Calculated properties

LaTi2BiO6 [Pmm2, #25]
functional: DFT-PBEsol
calculated E_gap: 0.0 eV

CdZnBr4 [P-1, #2]
functional: DFT-HSE06
calculated E_gap: 4.1 eV

chalcopyrite magnesium silicon nitride(110) [I-42d, #122], film thickness 9.8 Å
functional: HSE06@PBE
calculated E_gap: 3.9 eV
expt.: bulk MgSiN2 (wurtzite-type superstructure, orthorhombic, Pna21): band gap = 5.6 eV (powder, X-ray absorption and emission spectroscopy)

fluorite cadmium(II) fluoride(111), film thickness 12.7 Å
functional: revPBE+D3(BJ)
calculated E_gap: 3.2 eV
expt.: bulk CdF2 (Fm-3m): band gap = 8.0 eV (approximate)

LaGdPt2Bi2 [P-4m2]
functional: DFT-HSE06
calculated E_gap: 0.0 eV

CaN2 [I4/mmm], (100) surface, 10.6 Å film
functional: PBE+D4
calculated E_gap: 0.0 eV

calcium fluoride [Fm-3m, #225]
functional: GW (G0W0@PBE)
calculated E_gap: 10.7 eV
expt.: band gap = 12.5 eV

HfPt2Se2S3Te [Cm, #8]
functional: optB88-vdW
calculated E_gap: 0.0 eV

α-quartz germania(0001) [P3221, #154], film thickness 9.4 Å
functional: DFT (LDA)
calculated E_gap: 3.0 eV
expt.: bulk GeO2 (hexagonal, quartz type, P3121): band gap = 6.6 eV

InAl2P3(100) [I-4m2, #119], film thickness 5.9 Å
functional: DFT-PBEsol
calculated E_gap: 0.4 eV

tetradymite (Bi2Te2S) [R-3m]
functional: r2SCAN+rVV10
calculated E_gap: 0.6 eV
expt.: band gap = 0.22 eV (polycrystal, from the Seebeck coefficient against temperature)

Sn3Si2Ge11 [Pm, #6]
functional: DFT-r2SCAN
calculated E_gap: 0.0 eV

Mg4ZnS5(100) [C2/m, #12], film thickness 10.6 Å
functional: HSE06@PBE
calculated E_gap: 2.3 eV

CuPt-ordered InGaSb2(11-20), film thickness 11.4 Å
functional: HSE06+D3(BJ)-ATM
calculated E_gap: 1.0 eV
expt.: bulk Ga0.5In0.5Sb (alloy, F-43m): band gap = 0.34 eV

HfZr3O8 [P1, #1]
functional: rev-vdW-DF2
calculated E_gap: 3.9 eV

Sc2Ge2S5 [P-3m1], sheet, 2 layers
functional: rev-vdW-DF2
calculated E_gap: 1.0 eV